Task: estimate the PET-OMAD-S (machine-learned potential) result for ordered Si3.5Ge1.5C2 (Cm) (remark: without LO-TO splitting).
Answer: highest phonon wavenumber at q = 0 (without LO–TO splitting) 775 cm^-1

Q: What does PET-OMat-S (machine-learned potential) give for HgMnTe2 (P-3m1) (remark: without LO-TO splitting)?
A: The highest phonon wavenumber at q = 0 (without LO–TO splitting) is 246 cm^-1.

Task: estimate the PET-OMAD-S (machine-learned potential) result for Na2Mg2CS (Pmm2) (remark: without LO-TO splitting).
Answer: highest phonon wavenumber at q = 0 (without LO–TO splitting) 620 cm^-1

Task: estimate the SevenNet-l3i5 (machine-learned potential) result for CdSnAl4O8 (C2/m) (remark: without LO-TO splitting).
Answer: highest phonon wavenumber at q = 0 (without LO–TO splitting) 661 cm^-1

Task: estimate the PET-MAD-S 1.6+D3(BJ) (machine-learned potential) result for a sheet of PtS2 (+2.4% biaxial strain in its plane) (remark: without LO-TO splitting).
Answer: highest phonon wavenumber at q = 0 (without LO–TO splitting) 322 cm^-1

Task: estimate the PBE+D3(BJ) result for MoSSe (P-6m2) (-0.5% uniaxial strain along [0001]) (remark: without LO-TO splitting).
Answer: highest phonon wavenumber at q = 0 (without LO–TO splitting) 456 cm^-1
In the lab, MoSSe (Janus 2H-type monolayer, P3m1) shows a highest zone-centre phonon of 441 cm⁻¹ (monolayer, 298 K, Raman).

Task: estimate the MACE-MPA-0 (machine-learned potential) result for SnC7 (P-43m) (remark: without LO-TO splitting).
Answer: highest phonon wavenumber at q = 0 (without LO–TO splitting) 1023 cm^-1

Q: What does PBEsol+D3 give for ordered Cd0.5Hg0.5Te (P3m1) (-3% uniaxial strain along [11-20], other dimensions held) (remark: without LO-TO splitting)?
A: The highest phonon wavenumber at q = 0 (without LO–TO splitting) is 177 cm^-1.